compound	space group	system	experimental value	functional	remark	result
C12F8N4S2	C2/m, no. 12	at 4.5 GPa	-	rVV10	doubtful: the cell may not be fully relaxed	mean atomic volume 11 Å³ per atom
HfFeAl5 intermetallic	P4/mmm, no. 123	-	-	DFT (r2SCAN)	-	mean atomic volume 16 Å³ per atom
PdAg3Au3In5 intermetallic	P3m1, no. 156	-	-	HSEsol	-	calculated band gap Eg 0.0 eV
nickel germanide (Ni7Ge)	P-6m2, no. 187	-	-	HISS	doubtful: the cell isn't fully relaxed	magnetic moment per atom 0.8 μB/atom
CaCrRh2	P4/mmm	at 12 GPa	-	DFT (PBEsol)	-	ΔV/V -7.601 %
EuOsGa3 intermetallic	Pm-3m, no. 221	-	-	PBE+U	-	max. atomic spin moment ms 6.660 μ_B
C13H12Cl2N2OZn	P-1, no. 2	-	-	r²SCAN+D3(BJ)	doubtful: the cell isn't fully relaxed	effective mass of electrons 6.34 m0
TiCs2F2Br4	C2/m, no. 12	-	-	hybrid DFT (HSE06)	-	calculated band gap Eg 2.9 eV
iron platinum	R-3m, no. 166	-	FePt (CuAuI type, P4/mmm): ordered moment 2.8 μB (for Fe, 300 K, ordered, moment parallel to c, neutron diffraction)	DFT (r2SCAN)	-	DOS within ~0.2 eV of EF 0.797 states/eV per atom; ⟨vF⟩ 4.535 10⁵ m/s; spin polarization P close to the Fermi level -59.83 %; max. atomic spin moment ms 3.140 μ_B; total-energy difference E − E_P4/mmm 148.3 meV/atom
Bi8SeS5	C2/m, no. 12	-	-	mBEEF	doubtful: it includes the strain energy of another functional's geometry	formation energy per atom -0.2 eV atom⁻¹
Al2Cr5CN2	R-3m, no. 166	spins alternating (11-20) planes	-	GAM	doubtful: it includes the strain energy of another functional's geometry	ΔE vs. ferromagnetic start -29.63 meV per Cr atom
Au2CuAlTe4	Aem2	at 1 GPa	-	LAK	-	calculated band gap Eg 0.0 eV
bismuth indate	Pcca, no. 54	-	BiInO3 (Pna21): volume 13.99 Å³/atom (diffraction)	SevenNet-l3i5 (machine-learned potential)	-	mean atomic volume 16 Å³ per atom
strontium chromium oxide (SrCrO2)	P4/mmm, no. 123	+2% biaxial strain in the (100) plane	-	PBE0	-	magnetic moment per atom 0.0 μB/atom
C4H9PO4Te	Pc	-	-	rVV10	-	mean atomic volume 12 Å³ per atom
tungsten chromium boride (W3CrB4)	Imm2, no. 44	+0.75% uniaxial strain along [100]	-	DFT (r2SCAN)	-	calculated band gap Eg 0.0 eV
MnIrPt6 intermetallic	I4/mmm, no. 139	-	-	DFT (r2SCAN)	-	unit-cell edge length a 5.541 Å; c 7.818 Å; density 19.62 g cm⁻³; average nearest-neighbor distance 2.767 Å; shortest bond length from Pt to its first coordination sphere 2.767 Å; maximum first-shell Pt–neighbour separation r_max 2.770 Å
α-tin	Fd-3m, no. 227	+1.5% shear strain between [001] and [110]	-	rev-vdW-DF2	-	DOS within ~0.2 eV of EF 0.091 states/eV per atom; energy relative to the unstrained structure 0.479 meV/atom; shearing stress (τ) 0.304 GPa
lead bismuth tantalum oxide (Pb2BiTaO6)	P4/mmm, no. 123	at 6 GPa	-	MS2	-	DOS within ~0.2 eV of EF 0.206 states/eV per atom
Ir2Mo2Si3Ge	P4mm	-	-	DFT (PBEsol)	-	formation energy per atom -0.3 eV atom⁻¹
Pd8Ag intermetallic	I4/mmm, no. 139	+3.6% biaxial strain in the (001) plane	-	GFN1-xTB (tight binding)	-	mean atomic volume 16 Å³ per atom
lanthanum lutetium arsenide (LaLu3As4)	Cmmm, no. 65	-	-	hybrid DFT (HSE06)	doubtful: it includes the strain energy of another functional's geometry	formation energy per atom -1.7 eV atom⁻¹
Ge3Bi2Te6	R3m	-	a = 4.273 Å (powder X-ray diffraction), density 7.15 g/cm³ (directly measured density)	r²SCAN+rVV10	-	unit-cell edge length a 4.241 Å; c 64.67 Å; density 6.929 g cm⁻³; average nearest-neighbor distance 2.935 Å; shortest bond length from Bi to its first coordination sphere 3.039 Å; maximum first-shell Bi–neighbour separation r_max 3.252 Å
aluminum germanide (Al8Ge)	I4/mmm, no. 139	-	-	DFT-LDA	-	lowest zone-center optical phonon frequency (negative if imaginary) 77.66 cm⁻¹